Relaxed structures from a DFT study of Mn on Hf's site in HfO2 (P42/nmc)

They can include metastable forms and reference structures, such as a clean host or a free molecule. Learned potentials proposed many of the starting structures, and made any amorphous part.

A periodic cell (Hf19MnO40, charge +3), relaxed in r2SCAN with forces of up to 0.11 eV/Å left:
60
Lattice="3.5764 7.1528 -5.2019 3.5764 7.1528 5.2019 7.1528 -3.5764 -5.2019" pbc="T T T"
O 9.959 2.843 -8.006
O 10.002 5.998 -7.949
O 7.99 4.391 -7.609
Hf 6.256 4.378 -6.561
Hf 9.767 4.473 -6.364
O 6.227 6.152 -5.585
O 9.812 2.615 -5.391
O 6.285 2.743 -5.391
O 9.7 6.345 -5.378
O 13.335 9.894 -5.401
O 7.964 0.909 -5.014
O 8.132 4.449 -5.014
O 11.786 7.923 -5
O 4.688 7.994 -4.749
O 7.835 8.096 -4.747
Hf 8.127 -0.858 -3.966
Hf 4.45 6.082 -4.022
Hf 7.969 6.217 -3.968
Hf 8.049 2.679 -3.903
Hf 11.626 9.832 -3.904
Hf 4.648 -0.918 -3.786
Hf 4.509 2.603 -3.842
Hf 11.452 6.279 -3.785
O 6.194 5.918 -2.983
O 6.327 10.178 -2.989
O 9.818 2.597 -2.793
O 6.277 2.764 -2.794
O 9.716 9.674 -2.805
O 9.672 6.512 -2.749
O 7.986 0.918 -2.416
O 4.385 4.334 -2.429
O 8.112 4.444 -2.417
O 11.684 8.124 -2.406
O 8.137 11.758 -2.427
O 4.579 0.855 -2.22
O 7.642 8 -2.176
O 4.891 8.099 -2.18
Hf 6.256 4.399 -1.442
Hf 2.688 4.558 -1.363
Hf 6.264 11.69 -1.439
Hf 2.685 0.891 -1.302
Mn 6.265 8.049 -1.303
Hf 6.352 0.887 -1.243
Hf 9.746 4.473 -1.246
Hf 9.904 8.039 -1.164
O 2.722 2.785 -0.386
O 6.214 6.678 -0.425
O 6.312 9.425 -0.428
O 6.34 2.621 -0.199
O 9.972 6.167 -0.176
O 4.732 4.635 0.144
O 7.792 11.458 0.143
O 7.886 4.59 0.199
O 8.393 7.979 0.383
O 4.13 8.111 0.381
Hf 4.495 2.855 1.179
Hf 4.433 6.336 1.363
O 6.312 6.471 2.143
O 6.209 9.618 2.144
O 4.368 8.08 2.982

A periodic cell (Hf19MnO40, charge +1, atomic moments summing to 1.9 μB), relaxed in r2SCAN:
60
Lattice="3.5764 7.1528 -5.2019 3.5764 7.1528 5.2019 7.1528 -3.5764 -5.2019" pbc="T T T"
O 9.908 2.821 -8.06
O 8.016 4.405 -7.563
Hf 6.284 4.438 -6.563
Hf 9.852 4.456 -6.422
O 6.247 6.187 -5.557
O 9.829 2.592 -5.449
O 6.273 2.77 -5.449
O 9.775 6.326 -5.444
O 13.345 9.867 -5.446
O 7.929 0.904 -4.966
O 4.245 4.383 -4.975
O 8.17 4.456 -4.965
O 11.765 7.972 -4.949
O 7.925 8.079 -4.824
Hf 4.471 6.151 -3.961
Hf 8.052 9.942 -3.96
Hf 8.078 -0.87 -3.94
Hf 4.497 2.654 -3.871
Hf 8.048 2.68 -3.899
Hf 8.018 6.23 -3.94
Hf 11.624 9.833 -3.906
Hf 11.514 6.261 -3.842
O 2.651 2.553 -2.983
O 6.241 5.922 -3.018
O 6.278 10.171 -3.02
O 9.765 9.692 -2.858
O 6.353 -1.125 -2.829
O 9.828 2.56 -2.843
O 6.268 2.801 -2.843
O 9.744 6.484 -2.829
O 7.96 0.913 -2.357
O 4.4 4.406 -2.36
O 8.137 4.45 -2.358
O 11.659 8.11 -2.362
O 8.12 11.685 -2.359
O 4.543 0.87 -2.249
O 7.745 8.034 -2.184
O 4.775 8.06 -2.188
Hf 2.66 4.499 -1.36
Hf 6.272 4.482 -1.385
Hf 6.249 11.609 -1.385
Hf 2.684 0.892 -1.306
Mn 6.258 8.044 -1.295
Hf 6.291 0.913 -1.243
Hf 9.805 4.447 -1.243
Hf 9.82 8.06 -1.222
O 2.703 2.749 -0.356
O 6.251 6.552 -0.417
O 6.282 9.54 -0.42
O 6.331 2.646 -0.245
O 9.9 6.189 -0.244
O 4.703 4.556 0.226
O 7.911 4.541 0.253
O 1.02 0.86 0.375
O 8.378 8.027 0.412
O 4.152 8.066 0.407
Hf 4.447 6.284 1.331
Hf 8.158 6.255 1.359
O 6.293 6.384 2.22
O 4.401 8.065 2.95

A periodic cell (Hf19MnO40, charge -1, atomic moments summing to 3.9 μB), relaxed in r2SCAN with forces of up to 0.17 eV/Å left:
60
Lattice="3.5764 7.1528 -5.2019 3.5764 7.1528 5.2019 7.1528 -3.5764 -5.2019" pbc="T T T"
O 9.897 2.797 -8.071
O 8.093 4.527 -7.493
Hf 6.355 4.426 -6.456
Hf 10.017 4.474 -6.517
O 6.176 6.279 -5.574
O 6.147 2.618 -5.517
O 9.776 2.685 -5.495
O 9.759 6.254 -5.495
O 13.317 9.806 -5.475
O 8.005 8.031 -5.005
O 8.068 0.887 -4.863
O 7.939 4.447 -4.879
O 4.403 4.452 -4.943
O 11.473 8.068 -4.836
Hf 8.181 -0.887 -3.857
Hf 4.498 2.677 -3.926
Hf 8.117 2.68 -3.859
Hf 4.513 6.222 -3.914
Hf 8.066 6.273 -3.918
Hf 11.629 6.266 -3.886
Hf 8.116 9.773 -3.933
Hf 11.695 9.868 -3.891
O 6.281 5.943 -3.038
O 6.373 10.152 -2.99
O 6.375 -0.982 -2.865
O 2.699 2.556 -2.941
O 9.889 2.62 -2.882
O 6.273 2.749 -2.931
O 9.831 6.276 -2.873
O 9.879 9.838 -2.889
O 4.604 0.883 -2.393
O 8.014 8.048 -2.441
O 8.053 0.944 -2.263
O 4.386 4.4 -2.329
O 8.123 4.395 -2.268
O 11.656 8.035 -2.286
O 8.2 11.757 -2.307
O 4.739 8.098 -2.175
Hf 2.78 0.867 -1.431
Hf 6.255 4.488 -1.398
Hf 9.758 8.027 -1.411
Hf 6.376 11.621 -1.389
Hf 6.322 0.905 -1.245
Hf 2.669 4.449 -1.209
Hf 9.871 4.472 -1.224
Mn 6.281 8.055 -0.977
O 6.029 6.256 -0.424
O 2.591 2.603 -0.327
O 6.186 2.705 -0.31
O 9.732 6.311 -0.282
O 6.128 9.861 -0.342
O 7.872 8.024 0.235
O 4.377 4.433 0.291
O 7.977 4.498 0.313
O 0.724 0.892 0.42
O 4.25 8.052 0.413
Hf 4.524 6.216 1.282
Hf 8.185 6.25 1.333
O 6.335 6.415 2.193
O 4.465 8.05 2.983

A periodic cell (Hf19MnO40, charge -3, atomic moments summing to 2 μB), relaxed in r2SCAN with forces of up to 0.15 eV/Å left:
60
Lattice="3.5764 7.1528 -5.2019 3.5764 7.1528 5.2019 7.1528 -3.5764 -5.2019" pbc="T T T"
O 9.845 2.523 -8.142
O 8.16 4.492 -7.516
Hf 9.955 4.472 -6.585
Hf 6.38 4.47 -6.449
O 6.346 2.618 -5.563
O 9.545 2.737 -5.617
O 9.683 6.25 -5.608
O 6.24 6.337 -5.465
O 13.396 9.742 -5.52
O 8.049 8.103 -5.07
O 4.584 4.446 -4.911
O 8.132 0.828 -4.841
O 7.856 4.506 -4.829
O 11.327 8.037 -4.836
Hf 8.06 6.368 -3.969
Hf 8.15 -0.991 -3.911
Hf 4.414 2.71 -3.854
Hf 8.083 2.679 -3.912
Hf 11.676 6.205 -3.898
Hf 4.54 6.272 -3.885
Hf 8.077 9.837 -3.93
Hf 11.648 9.808 -3.913
O 6.335 -0.748 -2.956
O 6.22 2.63 -2.954
O 9.922 2.71 -2.97
O 9.807 6.017 -2.961
O 6.319 6.028 -2.942
O 9.872 10.023 -2.932
O 6.309 10.068 -2.939
O 2.667 2.802 -2.768
O 8.201 8.073 -2.608
O 4.433 8.009 -2.519
O 4.464 0.93 -2.404
O 4.454 4.435 -2.282
O 11.529 7.995 -2.292
O 8.146 11.735 -2.291
O 8.085 1.058 -2.223
O 8.049 4.212 -2.222
Hf 2.734 0.896 -1.352
Hf 6.257 4.529 -1.372
Hf 9.726 8.034 -1.358
Hf 6.352 11.595 -1.394
Hf 6.279 0.952 -1.324
Hf 9.848 4.412 -1.34
Hf 2.612 4.474 -1.243
O 9.776 6.26 -0.372
O 2.647 2.617 -0.263
O 6.174 2.774 -0.319
O 6.304 6.143 -0.151
Mn 6.14 8.056 -0.201
O 6.168 9.982 -0.167
O 0.816 0.864 0.188
O 4.238 7.997 0.218
O 8.056 8.085 0.209
O 8.197 4.445 0.332
O 4.284 4.536 0.298
Hf 8.122 6.251 1.282
Hf 4.661 6.273 1.364
O 6.406 6.173 2.438
O 4.544 8.009 2.836

A periodic cell (Hf19MnO40, charge -2, atomic moments summing to 4.8 μB), relaxed in r2SCAN with forces of up to 0.16 eV/Å left:
60
Lattice="3.5764 7.1528 -5.2019 3.5764 7.1528 5.2019 7.1528 -3.5764 -5.2019" pbc="T T T"
O 9.866 2.642 -8.107
O 8.11 4.471 -7.505
Hf 6.356 4.47 -6.458
Hf 9.95 4.491 -6.539
O 9.659 2.713 -5.552
O 9.689 6.273 -5.567
O 6.279 2.663 -5.527
O 6.236 6.294 -5.494
O 13.34 9.754 -5.504
O 8.026 0.868 -4.857
O 4.512 4.459 -4.9
O 7.919 4.489 -4.853
O 7.998 8.093 -4.95
O 11.402 8.052 -4.845
Hf 8.092 -0.953 -3.927
Hf 4.481 2.665 -3.91
Hf 8.079 2.679 -3.895
Hf 4.533 6.238 -3.874
Hf 8.08 6.314 -3.929
Hf 11.665 6.256 -3.902
Hf 11.668 9.832 -3.885
Hf 8.091 9.853 -3.884
O 6.28 10.032 -2.956
O 6.306 -0.878 -2.927
O 2.698 2.655 -2.881
O 6.255 2.682 -2.914
O 9.894 2.683 -2.924
O 6.304 6.066 -2.936
O 9.846 6.201 -2.926
O 9.874 9.881 -2.898
O 4.522 8.031 -2.381
O 8.087 8.059 -2.41
O 4.495 0.913 -2.33
O 8.086 4.376 -2.269
O 4.453 4.451 -2.268
O 11.619 8.022 -2.289
O 8.136 11.653 -2.288
O 8.061 0.99 -2.238
Hf 6.331 11.559 -1.353
Hf 2.734 0.895 -1.326
Hf 6.278 0.959 -1.29
Hf 9.874 4.395 -1.31
Hf 2.669 4.481 -1.253
Hf 6.291 4.537 -1.333
Hf 9.791 8.022 -1.313
Mn 6.31 8.056 -1.277
O 2.579 2.649 -0.315
O 6.147 2.757 -0.299
O 9.827 6.218 -0.345
O 6.228 6.221 -0.208
O 6.19 9.891 -0.222
O 0.814 0.838 0.271
O 4.293 4.504 0.332
O 8.071 4.453 0.302
O 4.259 8.048 0.336
O 8.168 8.042 0.305
Hf 4.564 6.279 1.313
Hf 8.093 6.256 1.275
O 6.329 6.276 2.339
O 4.515 8.018 2.889

A periodic cell (Hf19MnO40, atomic moments summing to 2.9 μB), relaxed in r2SCAN:
60
Lattice="3.5764 7.1528 -5.2019 3.5764 7.1528 5.2019 7.1528 -3.5764 -5.2019" pbc="T T T"
O 9.865 2.805 -8.089
O 8.05 4.493 -7.493
Hf 10.017 4.463 -6.58
Hf 6.308 4.445 -6.447
O 6.266 6.291 -5.555
O 6.125 2.637 -5.496
O 9.974 2.723 -5.497
O 13.358 9.847 -5.483
O 9.892 6.176 -5.433
O 4.43 4.514 -4.977
O 8.123 0.948 -4.901
O 7.975 4.412 -4.903
O 8.104 8.017 -4.858
O 11.639 8.019 -4.879
Hf 4.442 2.743 -3.957
Hf 8.128 -0.836 -3.914
Hf 7.971 6.195 -3.914
Hf 4.479 6.267 -3.923
Hf 8.043 9.824 -3.923
Hf 11.625 9.833 -3.919
Hf 8.05 2.68 -3.815
Hf 11.542 6.278 -3.83
O 2.665 2.533 -2.98
O 6.221 5.873 -3.043
O 6.301 10.218 -3.042
O 6.368 -1.036 -2.854
O 9.877 2.602 -2.913
O 6.223 2.761 -2.913
O 9.731 6.399 -2.855
O 9.809 9.71 -2.885
O 4.338 4.381 -2.36
O 8.184 11.711 -2.361
O 4.572 0.82 -2.285
O 7.989 0.957 -2.285
O 8.11 4.409 -2.287
O 11.626 8.023 -2.292
O 4.776 8.047 -2.201
O 7.745 8.045 -2.199
Hf 2.685 0.892 -1.437
Hf 6.196 4.443 -1.407
Hf 9.658 8.051 -1.378
Hf 6.327 11.648 -1.408
Hf 6.289 0.858 -1.188
Hf 2.638 4.491 -1.244
Hf 9.81 4.502 -1.189
Mn 6.26 8.046 -0.911
O 2.682 2.645 -0.353
O 6.16 6.242 -0.441
O 6.36 9.848 -0.44
O 6.318 2.667 -0.281
O 9.784 6.338 -0.23
O 4.514 4.423 0.225
O 0.841 0.92 0.343
O 8.035 4.496 0.321
O 7.856 8.009 0.313
O 4.663 8.081 0.312
Hf 4.504 6.194 1.244
Hf 8.133 6.237 1.372
O 6.281 6.408 2.22
O 4.374 8.12 2.918

A periodic cell (Hf19MnO40, charge +2, atomic moments summing to 1 μB), relaxed in r2SCAN:
60
Lattice="3.5764 7.1528 -5.2019 3.5764 7.1528 5.2019 7.1528 -3.5764 -5.2019" pbc="T T T"
O 9.943 2.831 -8.032
O 9.977 6.006 -7.983
O 8.007 4.387 -7.586
Hf 6.273 4.395 -6.555
Hf 9.822 4.468 -6.387
O 6.243 6.159 -5.571
O 9.824 2.61 -5.418
O 6.277 2.745 -5.415
O 9.729 6.335 -5.406
O 13.335 9.872 -5.421
O 7.945 0.905 -4.992
O 8.157 4.449 -4.989
O 11.781 7.934 -4.977
O 7.863 8.089 -4.794
Hf 8.115 -0.876 -3.967
Hf 4.456 6.108 -4.009
Hf 7.989 6.229 -3.961
Hf 8.068 9.974 -4.009
Hf 8.051 2.676 -3.901
Hf 11.628 9.827 -3.903
Hf 4.499 2.615 -3.845
Hf 11.48 6.271 -3.796
O 2.639 2.493 -3.011
O 6.21 5.909 -3.013
O 6.315 10.172 -3.013
O 9.827 2.571 -2.817
O 6.277 2.781 -2.813
O 9.703 6.499 -2.78
O 9.73 9.671 -2.826
O 7.984 0.909 -2.389
O 4.391 4.355 -2.4
O 8.122 4.446 -2.386
O 11.671 8.121 -2.386
O 8.137 11.728 -2.401
O 4.571 0.869 -2.232
O 7.694 7.981 -2.155
O 4.834 8.091 -2.163
Hf 6.261 4.447 -1.42
Hf 2.676 4.533 -1.357
Hf 6.267 11.637 -1.421
Hf 2.687 0.887 -1.304
Mn 6.261 8.036 -1.291
Hf 6.334 0.899 -1.246
Hf 9.773 4.454 -1.244
Hf 9.853 8.04 -1.185
O 2.698 2.769 -0.373
O 6.2 6.593 -0.442
O 6.322 9.481 -0.448
O 6.343 2.632 -0.216
O 9.946 6.172 -0.204
O 4.714 4.595 0.175
O 7.896 4.569 0.229
O 7.807 11.483 0.176
O 1.075 0.839 0.401
O 8.379 7.988 0.404
O 4.147 8.095 0.4
Hf 8.199 6.234 1.405
Hf 4.454 6.314 1.354
O 6.311 6.439 2.194
O 4.38 8.062 2.965

A periodic cell (Hf19MnO40, charge -4, atomic moments summing to 1 μB), relaxed in r2SCAN with forces of up to 0.18 eV/Å left:
60
Lattice="3.5764 7.1528 -5.2019 3.5764 7.1528 5.2019 7.1528 -3.5764 -5.2019" pbc="T T T"
O 9.849 2.523 -8.148
O 8.171 4.474 -7.502
Hf 9.963 4.486 -6.582
Hf 6.381 4.455 -6.437
O 6.464 2.596 -5.613
O 9.564 2.761 -5.609
O 9.654 6.257 -5.618
O 6.273 6.335 -5.451
O 13.388 9.718 -5.517
O 8.047 8.128 -5.068
O 4.651 4.425 -4.915
O 8.173 0.825 -4.828
O 7.855 4.513 -4.804
O 11.28 8.047 -4.83
Hf 8.072 6.391 -3.989
Hf 8.1 -1.031 -3.944
Hf 4.295 2.643 -3.887
Hf 8.041 2.674 -3.912
Hf 4.564 6.217 -3.862
Hf 11.699 6.212 -3.89
Hf 11.653 9.818 -3.914
Hf 8.056 9.864 -3.912
O 6.318 -0.724 -2.968
O 6.171 2.589 -2.991
O 9.925 2.707 -2.974
O 9.802 6.019 -2.958
O 9.87 10.052 -2.967
O 6.35 6.046 -2.925
O 6.267 10.055 -2.942
O 2.639 2.854 -2.701
O 8.22 8.086 -2.606
O 4.418 8.016 -2.535
O 4.425 0.903 -2.401
O 4.455 4.494 -2.282
O 11.536 8.033 -2.298
O 8.129 11.675 -2.3
O 8.067 1.101 -2.216
O 8.037 4.172 -2.211
Hf 6.252 4.544 -1.369
Hf 9.752 8.001 -1.359
Hf 6.33 11.599 -1.426
Hf 2.709 0.895 -1.338
Hf 6.257 0.972 -1.345
Hf 9.839 4.381 -1.335
Hf 2.612 4.489 -1.221
O 9.904 6.226 -0.384
O 2.638 2.611 -0.253
O 6.15 2.792 -0.343
O 6.316 6.138 -0.14
O 6.166 10.055 -0.145
Mn 6.226 8.103 -0.036
O 0.84 0.805 0.181
O 4.278 8.019 0.226
O 8.176 8.057 0.19
O 4.272 4.548 0.299
O 8.224 4.457 0.329
Hf 8.04 6.287 1.291
Hf 4.666 6.294 1.362
O 6.37 6.103 2.481
O 4.532 8.002 2.844

A periodic cell (Hf19MnO40, charge -4, atomic moments summing to 3.1 μB), relaxed in r2SCAN with forces of up to 0.19 eV/Å left:
60
Lattice="3.5764 7.1528 -5.2019 3.5764 7.1528 5.2019 7.1528 -3.5764 -5.2019" pbc="T T T"
O 9.846 2.541 -8.135
O 8.15 4.483 -7.507
Hf 9.946 4.489 -6.578
Hf 6.376 4.462 -6.426
O 6.471 2.594 -5.607
O 9.531 2.758 -5.615
O 9.593 6.272 -5.639
O 6.282 6.345 -5.45
O 13.431 9.685 -5.509
O 8.048 8.157 -5.057
O 4.717 4.417 -4.9
O 8.181 0.825 -4.806
O 7.857 4.521 -4.804
O 11.226 8.045 -4.815
Hf 8.097 -1.04 -3.955
Hf 8.067 6.404 -3.992
Hf 4.319 2.661 -3.881
Hf 8.063 2.681 -3.919
Hf 4.54 6.209 -3.877
Hf 11.698 6.229 -3.873
Hf 11.655 9.807 -3.901
Hf 8.059 9.886 -3.905
O 6.324 -0.737 -2.96
O 6.175 2.651 -2.981
O 9.94 2.709 -2.972
O 9.793 6.047 -2.951
O 9.872 10.014 -2.952
O 6.336 6.05 -2.931
O 6.256 10.05 -2.936
O 2.653 2.834 -2.706
O 8.163 8.087 -2.576
O 4.451 8.018 -2.495
O 4.434 0.936 -2.407
O 4.42 4.484 -2.31
O 11.538 8.014 -2.291
O 8.157 11.671 -2.322
O 8.051 1.127 -2.212
O 8.066 4.179 -2.216
Hf 6.237 4.483 -1.468
Hf 6.339 11.622 -1.489
Hf 9.731 8.01 -1.364
Hf 2.722 0.889 -1.337
Hf 6.25 0.973 -1.32
Hf 9.86 4.379 -1.32
Hf 2.599 4.475 -1.203
O 9.924 6.24 -0.386
Mn 6.146 8.047 -0.351
O 6.159 2.813 -0.322
O 2.6 2.594 -0.249
O 6.352 5.957 -0.128
O 6.169 10.17 -0.117
O 0.822 0.793 0.193
O 4.171 8.046 0.239
O 8.176 8.05 0.211
O 4.2 4.54 0.299
O 8.357 4.434 0.363
Hf 8.074 6.242 1.297
Hf 4.691 6.3 1.329
O 6.392 6.148 2.473
O 4.548 8.012 2.839

A periodic cell (Hf19MnO40, charge -3, atomic moments summing to 4.1 μB), relaxed in r2SCAN with forces of up to 0.21 eV/Å left:
60
Lattice="3.5764 7.1528 -5.2019 3.5764 7.1528 5.2019 7.1528 -3.5764 -5.2019" pbc="T T T"
O 9.817 2.82 -8.11
O 7.945 4.45 -7.538
Hf 9.894 4.543 -6.68
Hf 6.262 4.458 -6.32
O 9.437 6.341 -5.825
O 6.34 2.556 -5.465
O 9.755 2.804 -5.472
O 6.383 6.343 -5.483
O 13.37 9.642 -5.435
O 11.461 7.994 -4.962
O 8.049 8.252 -5.011
O 8.192 0.89 -4.846
O 7.9 4.474 -4.838
O 4.764 4.422 -4.641
Hf 8.004 -1.039 -4.076
Hf 4.49 2.448 -4.052
Hf 8.098 6.403 -4.077
Hf 8.049 2.682 -3.886
Hf 11.631 9.83 -3.908
Hf 11.86 6.295 -3.809
Hf 4.561 6.191 -3.71
Hf 7.982 9.904 -3.709
O 6.22 -1.129 -3.165
O 9.879 6.487 -3.164
O 6.434 6.061 -2.911
O 9.868 9.71 -2.895
O 6.101 10.033 -2.924
O 9.963 2.582 -2.826
O 6.131 2.775 -2.815
O 2.905 2.852 -2.74
O 4.468 0.78 -2.431
O 4.553 8.016 -2.423
O 7.984 8.081 -2.428
O 7.891 1.056 -2.314
O 8.204 4.289 -2.305
O 11.735 8.073 -2.343
O 4.485 4.864 -1.985
O 8.04 11.232 -1.984
Hf 9.79 7.972 -1.473
Hf 2.682 0.891 -1.382
Hf 6.405 4.562 -1.388
Hf 6.116 11.524 -1.394
Hf 6.181 1.1 -1.234
Hf 9.917 4.262 -1.232
Mn 6.272 8.041 -1.185
Hf 2.686 4.478 -1.122
O 10.23 6.175 -0.621
O 2.542 2.596 -0.296
O 6.291 2.869 -0.22
O 6.197 6.17 -0.128
O 6.323 9.919 -0.133
O 0.883 0.688 0.195
O 8.204 4.517 0.243
O 8.349 7.817 0.177
O 4.162 8.275 0.18
O 4.181 4.514 0.555
Hf 4.455 6.493 1.149
Hf 7.816 6.215 1.397
O 6.042 6.086 2.467
O 4.474 8.154 2.772

A periodic cell (Hf19MnO40, charge +3), relaxed in HSE06:
60
Lattice="3.5764 7.1528 -5.2019 3.5764 7.1528 5.2019 7.1528 -3.5764 -5.2019" pbc="T T T"
O 9.969 2.849 -7.987
O 10.011 5.996 -7.929
O 7.985 4.385 -7.627
Hf 6.251 4.37 -6.565
Hf 9.764 4.468 -6.36
O 6.222 6.144 -5.571
O 9.812 2.613 -5.368
O 6.286 2.747 -5.368
O 9.7 6.346 -5.357
O 13.33 9.898 -5.382
O 7.973 0.909 -5.033
O 8.124 4.45 -5.033
O 11.794 7.913 -5.021
O 4.689 7.993 -4.765
O 7.834 8.097 -4.763
Hf 8.134 -0.856 -3.973
Hf 4.451 6.077 -4.031
Hf 7.964 6.215 -3.975
Hf 8.049 2.679 -3.904
Hf 11.624 9.834 -3.903
Hf 4.653 -0.919 -3.774
Hf 4.513 2.596 -3.834
Hf 11.444 6.279 -3.775
O 6.192 5.919 -2.974
O 6.33 10.176 -2.979
O 9.818 2.606 -2.773
O 6.278 2.756 -2.775
O 9.705 9.665 -2.786
O 9.664 6.517 -2.726
O 4.383 4.332 -2.451
O 7.982 0.918 -2.438
O 8.115 4.443 -2.44
O 11.69 8.129 -2.425
O 8.139 11.759 -2.449
O 4.584 0.851 -2.235
O 7.598 7.999 -2.166
O 4.931 8.098 -2.169
Hf 6.26 4.396 -1.447
Hf 2.695 4.565 -1.363
Hf 6.261 11.693 -1.446
Hf 2.686 0.892 -1.301
Mn 6.263 8.048 -1.303
Hf 6.356 0.881 -1.241
Hf 9.74 4.479 -1.243
Hf 9.908 8.045 -1.158
O 2.727 2.792 -0.371
O 6.213 6.717 -0.436
O 6.312 9.382 -0.438
O 6.345 2.615 -0.181
O 9.973 6.166 -0.155
O 4.736 4.643 0.122
O 7.789 11.45 0.123
O 7.879 4.601 0.179
O 8.39 7.975 0.373
O 4.132 8.114 0.372
Hf 4.495 2.861 1.169
Hf 4.43 6.342 1.369
O 6.311 6.472 2.16
O 6.208 9.619 2.16
O 4.362 8.085 2.967

A periodic cell (Hf19MnO40, charge +2, net moment 1 μB), relaxed in HSE06:
60
Lattice="3.5764 7.1528 -5.2019 3.5764 7.1528 5.2019 7.1528 -3.5764 -5.2019" pbc="T T T"
O 9.951 2.836 -8.014
O 9.982 6.003 -7.966
O 8.004 4.383 -7.605
Hf 6.272 4.393 -6.561
Hf 9.821 4.462 -6.383
O 6.239 6.156 -5.559
O 9.823 2.602 -5.398
O 6.278 2.751 -5.395
O 9.729 6.337 -5.39
O 13.332 9.874 -5.402
O 7.949 0.905 -5.011
O 8.151 4.448 -5.009
O 11.786 7.928 -4.995
O 7.87 8.089 -4.809
Hf 8.118 -0.87 -3.969
Hf 4.458 6.099 -4.013
Hf 7.986 6.222 -3.966
Hf 8.069 9.982 -4.013
Hf 8.052 2.676 -3.901
Hf 11.627 9.828 -3.903
Hf 4.506 2.611 -3.84
Hf 11.472 6.27 -3.791
O 2.639 2.497 -2.997
O 6.21 5.907 -3.004
O 6.316 10.173 -3.005
O 9.825 2.575 -2.796
O 6.279 2.777 -2.795
O 9.696 6.504 -2.764
O 9.725 9.668 -2.809
O 7.976 0.907 -2.408
O 4.389 4.355 -2.416
O 8.128 4.446 -2.407
O 11.675 8.122 -2.404
O 8.138 11.727 -2.416
O 4.573 0.864 -2.248
O 7.66 7.989 -2.153
O 4.866 8.087 -2.158
Hf 6.266 4.447 -1.422
Hf 2.678 4.534 -1.36
Hf 6.261 11.635 -1.424
Hf 2.687 0.887 -1.304
Mn 6.262 8.038 -1.297
Hf 6.334 0.897 -1.242
Hf 9.771 4.455 -1.241
Hf 9.855 8.045 -1.182
O 6.313 9.443 -0.452
O 2.705 2.772 -0.358
O 6.21 6.633 -0.449
O 6.345 2.629 -0.198
O 9.946 6.169 -0.187
O 4.721 4.603 0.16
O 7.892 4.576 0.209
O 7.802 11.476 0.16
O 1.071 0.84 0.389
O 8.386 7.987 0.396
O 4.138 8.095 0.394
Hf 8.206 6.235 1.411
Hf 4.445 6.318 1.359
O 6.31 6.434 2.205
O 4.377 8.066 2.952

A periodic cell (Hf19MnO40, charge +1, net moment 2 μB), relaxed in HSE06:
60
Lattice="3.5764 7.1528 -5.2019 3.5764 7.1528 5.2019 7.1528 -3.5764 -5.2019" pbc="T T T"
O 9.914 2.829 -8.04
O 9.934 6.029 -8.011
O 8.014 4.402 -7.582
Hf 6.283 4.435 -6.56
Hf 9.853 4.459 -6.421
O 6.246 6.186 -5.54
O 9.826 2.594 -5.43
O 6.275 2.767 -5.43
O 9.77 6.329 -5.426
O 13.344 9.869 -5.426
O 7.933 0.903 -4.986
O 8.167 4.458 -4.984
O 11.772 7.966 -4.968
O 7.922 8.08 -4.841
Hf 4.469 6.147 -3.965
Hf 8.052 9.945 -3.965
Hf 8.084 -0.87 -3.941
Hf 4.497 2.647 -3.869
Hf 8.048 2.681 -3.9
Hf 8.013 6.231 -3.94
Hf 11.625 9.833 -3.905
Hf 11.511 6.261 -3.838
O 2.649 2.55 -2.967
O 6.237 5.919 -3.002
O 6.283 10.175 -3.005
O 9.828 2.564 -2.822
O 6.268 2.798 -2.823
O 9.74 6.485 -2.809
O 9.759 9.686 -2.838
O 7.961 0.912 -2.375
O 4.397 4.401 -2.378
O 8.135 4.451 -2.376
O 11.661 8.113 -2.381
O 8.124 11.69 -2.378
O 4.545 0.871 -2.267
O 7.716 8.027 -2.19
O 4.806 8.066 -2.193
Hf 2.661 4.502 -1.358
Hf 6.27 4.484 -1.387
Hf 6.251 11.606 -1.387
Hf 2.685 0.892 -1.304
Mn 6.26 8.044 -1.299
Hf 6.293 0.914 -1.245
Hf 9.803 4.447 -1.246
Hf 9.82 8.056 -1.219
O 6.244 6.585 -0.412
O 6.287 9.506 -0.416
O 2.703 2.751 -0.339
O 6.332 2.645 -0.225
O 9.906 6.184 -0.225
O 7.903 4.547 0.234
O 4.702 4.563 0.206
O 7.821 11.529 0.205
O 1.023 0.857 0.359
O 8.384 8.022 0.397
O 4.144 8.07 0.393
Hf 4.446 6.292 1.333
Hf 8.161 6.254 1.363
O 6.294 6.387 2.236
O 4.4 8.064 2.934

A periodic cell (Hf19MnO40, net moment 3 μB), relaxed in HSE06 with forces of up to 0.18 eV/Å left:
60
Lattice="3.5764 7.1528 -5.2019 3.5764 7.1528 5.2019 7.1528 -3.5764 -5.2019" pbc="T T T"
O 9.867 2.805 -8.068
O 8.049 4.492 -7.511
Hf 10.02 4.463 -6.574
Hf 6.308 4.446 -6.442
O 6.126 2.634 -5.475
O 9.971 2.725 -5.476
O 6.266 6.294 -5.536
O 13.358 9.845 -5.465
O 9.889 6.174 -5.413
O 4.432 4.514 -4.994
O 8.12 0.947 -4.92
O 7.978 4.413 -4.921
O 8.105 8.018 -4.877
O 11.636 8.017 -4.895
Hf 4.437 2.74 -3.96
Hf 8.126 -0.839 -3.915
Hf 7.972 6.198 -3.916
Hf 4.479 6.266 -3.925
Hf 8.043 9.823 -3.927
Hf 11.625 9.833 -3.922
Hf 8.05 2.681 -3.815
Hf 11.545 6.277 -3.831
O 2.663 2.537 -2.958
O 6.223 5.876 -3.029
O 6.299 10.215 -3.028
O 9.879 2.601 -2.895
O 6.22 2.762 -2.897
O 9.806 9.713 -2.864
O 6.368 -1.034 -2.832
O 9.73 6.397 -2.833
O 4.338 4.383 -2.38
O 8.185 11.708 -2.381
O 4.574 0.822 -2.307
O 7.988 0.956 -2.303
O 8.112 4.41 -2.305
O 11.626 8.023 -2.308
O 4.788 8.048 -2.215
O 7.734 8.044 -2.213
Hf 2.687 0.892 -1.437
Hf 6.196 4.448 -1.405
Hf 9.656 8.05 -1.375
Hf 6.326 11.643 -1.403
Hf 6.287 0.86 -1.186
Hf 2.64 4.49 -1.242
Hf 9.811 4.501 -1.188
Mn 6.261 8.045 -0.913
O 6.163 6.252 -0.432
O 6.356 9.838 -0.431
O 2.679 2.643 -0.333
O 6.317 2.67 -0.263
O 9.786 6.34 -0.21
O 4.512 4.422 0.209
O 0.84 0.919 0.325
O 8.038 4.498 0.306
O 7.845 8.007 0.289
O 4.675 8.084 0.288
Hf 4.508 6.197 1.238
Hf 8.13 6.238 1.372
O 6.28 6.403 2.242
O 4.374 8.117 2.897
